DFT (r2SCAN) run on 3C-SiC in F-43m, (111) plane strained biaxially by +1.5% finished: lowest q = 0 optical phonon frequency ν_opt (minus sign if imaginary) = 766.4 1/cm
hybrid DFT (HSE06) run on tetragonal B2AsSb in P-4m2, shear strain of +4.5% between the [100] and [001] directions finished: computed bandgap energy = 1.2 eV
BEEF-vdW run on ZrNiCuAl in P-3m1 finished: formation energy from the elements = -0.5 eV atom⁻¹
TASK run on monoclinic Zn2SrCs2Se3S in Cm finished: computed bandgap energy = 3.4 eV
DFT-PBEsol run on hexagonal PtCo3Mo2 in P-6m2 finished: formation energy from the elements = 0.1 eV atom⁻¹
PET-OMat-S (machine-learned potential) run on tetragonal SiO2 in I41/amd finished: V/N = 9 Å^3/atom; vs measured: SiO2 (P3121): volume = 12.56 Å³/atom (diffraction)
DFT (r2SCAN) run on rhombohedral HgPb4STe4 in R3m (remark: without LO-TO splitting) finished: maximum zone-center phonon frequency (no LO-TO splitting) = 188 1/cm
DFT (LDA) run on Ba2CdC3N6 in C2/m finished: electron band mass = 0.67 m_0
r2SCAN+rVV10 run on rhombohedral MoWS3Se in R3m finished: computed bandgap energy = 1.0 eV
SevenNet-0 (machine-learned potential) run on rhombohedral Bi2Pt2Pd in R-3m (remark: without LO-TO splitting) finished: maximum zone-center phonon frequency (no LO-TO splitting) = 133 1/cm
PET-OMAD-S (machine-learned potential) run on hexagonal SrO in P63/mmc (remark: without LO-TO splitting) finished: maximum zone-center phonon frequency (no LO-TO splitting) = 315 1/cm; vs measured: SrO (Fm-3m): highest zone-centre phonon = 224.2 cm⁻¹ (TO mode)
DFT (r2SCAN) run on orthorhombic NiPtY in Imma finished: cell length a = 5.103 angstrom, lattice constant b = 5.433 angstrom, c lattice constant = 7.294 angstrom, density ρ = 11.26 g cm⁻³, mean nearest-neighbour distance = 2.714 angstrom
DFT-PBEsol run on wolframite TaInO4, shear strain of +2.25% between the [100] and [010] directions finished: computed bandgap energy = 3.6 eV
DFT (LDA) run on rhombohedral AlAg2Sr in R-3m finished: average DOS within approximately ±0.2 eV of the Fermi level = 0.505 states/eV per atom, mean Fermi speed = 6.974 10⁵ m/s
DFT (r2SCAN) run on tetragonal GaLaLi2O4 in I-42m, constrained to the Li2LaAlO4 lattice finished: mean nearest-neighbour distance = 1.944 angstrom, mean bond length between the Ga site and its 4 nearest neighbours = 1.846 angstrom
SevenNet-l3i5 (machine-learned potential) run on tetragonal Al2InPdBa in I4mm (remark: without LO-TO splitting) finished: maximum zone-center phonon frequency (no LO-TO splitting) = 238 1/cm
DFT (r2SCAN) run on orthorhombic Al2S3 in Pbcn (remark: without LO-TO splitting) finished: maximum zone-center phonon frequency (no LO-TO splitting) = 441 1/cm
mBJ run on Cd2ZnHgTe4 in Pm finished: hole conductivity effective mass (directional harmonic mean) = 0.301 m_0
PET-OMat-S (machine-learned potential) run on tetragonal InNi2Au in I-4m2 finished: V/N = 15 Å^3/atom
MACE-MPA-0 (machine-learned potential) run on RhCuAl3 in I4mm finished: lowest q = 0 optical phonon frequency ν_opt (minus sign if imaginary) = 90.00 1/cm
DFT (r2SCAN) run on MgGa2Se4 in P-42m finished: shear modulus (VRH average) = 22.55 GPa, isotropic Young's modulus in the Voigt–Reuss–Hill (VRH) scheme = 57.77 GPa, single-crystal elastic constant C11 = 66.96 GPa, single-crystal elastic constant C12 = 46.50 GPa, single-crystal elastic constant C13 = 28.58 GPa
mBEEF run on tetragonal Zn2Hg2MgSe5 in I-4m2 finished: hole conductivity effective mass (directional harmonic mean) = 0.241 m_0
DFT (LDA) run on monoclinic AuMoSe4 in P2/m (remark: doubtful: it includes the strain energy of another functional's geometry) finished: formation energy from the elements = -0.2 eV atom⁻¹
vdW-DF run on orthorhombic Mg2CdSeTe2 in C222 finished: lowest q = 0 optical phonon frequency ν_opt (minus sign if imaginary) = 37.83 1/cm